crystal & space group & system & functional & remark & result & experiment \\
\hline
TaAsCl & - & sheet, +0.8% uniaxial strain along a shortest lattice vector & PBE & doubtful: the cells may differ in a second way, such as a distortion that only some of them made, so their differences needn't come from the stated change; without LO-TO splitting & maximum zone-center phonon frequency (no LO-TO splitting) 305 cm^-1 & - \\
ordered ZnS$_{0.5}$Se$_{0.5}$ & P3m1 & - & PBE+D3 & - & calculated minimum vertical band gap 1.458 eV & - \\
ordered MoSe$_{0.5}$Te$_{1.5}$ & P3m1 & P3m1-type order, 20% pairs of dissimilar atoms & PET-MAD-S 1.6 (machine-learned potential) & doubtful: it includes the strain energy of another functional's geometry & energy relative to the P$\bar{3}$m1 ordering with 20% unlike pairs 0.966 meV/atom & - \\
beta-nickel monoaluminide & - & - & PBE & - & V/N 12 Å3/atom & volume 11.96 Å³/atom (diffraction) \\
ordered Zr$_{0.5}$Ti$_{0.5}$CoSb & P$\bar{4}$m2 & - & r²SCAN & - & cell length a 4.218 Å; cell parameter along the c axis 5.968 Å; D$_{calc}$ 7.826 g/cm^3; avg. NN distance r$_{NN}$ 2.575 Å & - \\
ordered In$_{0.5}$Ga$_{0.5}$P$_{0.5}$As$_{0.5}$ & P$\bar{4}$m2 & (110) in-plane biaxial strain of -2.4% & PBE & - & V/N 24 Å3/atom & - \\
Sc$_{4}$In$_{3}$YN$_{8}$ & Pm & (001) in-plane biaxial strain of -1.6% & HSE06 & - & calculated minimum vertical band gap 1.983 eV & - \\
hexagonal cesium magnesium chloride & - & +0.75% uniaxial deformation along [0001] & LDA & - & m$_{h}$* (harmonic average over directions) 1.528 m0; E(ε) − E(0) 0.258 meV/atom; stress along the uniaxial loading direction (positive for tension) 0.432 GPa & - \\